First-principles data

At the r²SCAN level, Bi2RuTiO6 in R3 (remark: doubtful: it includes the strain energy of another functional's geometry) shows an energy of formation of -1.74 eV/atom. According to r²SCAN, VPtS4 in P2/m has a net moment of 0.19 μB/atom. At the LAK level, MgPb4SSe4 in I4mm (+2.4% biaxial strain in the (110) plane) shows a computed smallest direct gap of 1.320 eV. At the rev-vdW-DF2 level, PtAs2 in Pa-3 shows a volume of 18.6 Å³/atom. As measured, it has a volume of 17.71 Å³/atom (diffraction). According to r2SCAN+D3(BJ), SnZnO2 in Pm (at 2 GPa) has a computed band gap of 0.53 eV. At the PBEsol level, GeSi3C3Sn in P3m1 (-1.5% biaxial strain in the (0001) plane) shows a density of states within about 0.2 eV of the Fermi level of 0.188 states/eV per atom and a mean in-plane stress, positive in tension of -4.777 GPa. According to MACE-MPA-0 (machine-learned potential), Ga4P2AsSb in R3m has an energy of formation of -0.30 eV/atom. At the PBE level, WMoGeSi3 in Amm2 ([001] axis strained uniaxially by -2.25%) (remark: doubtful) shows a density of states within about 0.2 eV of the Fermi level of 0.094 states/eV per atom. At the PBEsol level, GePdO2 in P4/mmm shows a volume of 12.1 Å³/atom. According to PBE, RhCo in P-6m2 has a net moment of 1.25 μB/atom. According to HSE06, a two-dimensional structure of CdGeCl6 has a computed band gap of 4.12 eV. According to GFN1-xTB (tight binding), ordered Hf0.25Ti0.75O2 in C222 (at 16 GPa) (remark: doubtful) has a hole mass (harmonic mean over directions) of 1.803 m_e. At the r²SCAN level, RuSn2 in I4/mcm (at 20 GPa) shows a density of states within about 0.2 eV of the Fermi level of 0.518 states/eV per atom. At the r2SCAN+rVV10 level, MgZnW2O8 in P2 shows a volume of 10.9 Å³/atom. At the PBE level, Ag3CuNi2Sn2 in P-4m2 ([100] axis strained uniaxially by +0.8%) shows a volume of 16.3 Å³/atom. At the PET-OMat-S (machine-learned potential) level, Ga3Al2As4Sb in R3m shows an elastic constant C44 of 32.48 GPa, a Poisson's ratio (Hill average) of 0.244, a Vickers hardness (empirical estimate) of 5.504 GPa, a longitudinal speed of sound in a polycrystal of 4.856 km/s, a transverse speed of sound in a polycrystal of 2.825 km/s and an elastic Debye temperature of 319.6 K. At the r²SCAN level, BaSrZr2O6 in P4/mmm (at 4.5 GPa) shows a volume of 14.2 Å³/atom. According to WC, 2H-SiC in P63mc (-1.5% uniaxial strain along [0001]) has a hole mass (harmonic mean over directions) of 0.621 m_e, an energy relative to the unstrained cell of 4.034 meV/atom and a uniaxial stress, positive in tension of -8.182 GPa. Experimentally, unstrained SiC (4H, P63mc) has a hole mass of 1 m_e (density-of-states). At the HSE06@PBE level, Ga4B3P7 in Cm (+3% uniaxial strain along [001]) shows a computed smallest direct gap of 1.439 eV. According to PBEsol, HfZrMoN3 in P-3m1 has a density of 10.28 g/cm³, a mean distance to the nearest neighbour of 2.204 Å, a lattice constant a of 3.172 Å, a lattice constant c of 15.12 Å and a mean distance from the Mo site to its 6 nearest neighbours of 2.201 Å. According to PBE, B20 iron monosilicide (at 16 GPa) has a lowest optical phonon at the zone centre (negative if imaginary) of 223.5 cm⁻¹. According to r2SCAN+D3(BJ), ordered MoS1.5Se0.5 in P3m1 (at 1.5 GPa) has a volume of 17.9 Å³/atom. According to PBE+D3(BJ), In4TeSeS2 in P3m1 (+1.5% biaxial strain in the (0001) plane, other dimensions held) has a mean distance to the nearest neighbour of 2.668 Å, a shortest distance from S to its first shell of neighbours of 2.594 Å and a longest distance from S to its first shell of neighbours of 2.596 Å. According to PBEsol, Mo2Re in Fmmm (-2% isotropic strain within the (001) plane) has a lattice constant a of 3.039 Å, a lattice constant b of 4.319 Å, a lattice constant c of 13.48 Å, a density of 14.20 g/cm³, a mean distance to the nearest neighbour of 2.640 Å and a shortest distance from Mo to its first shell of neighbours of 2.640 Å.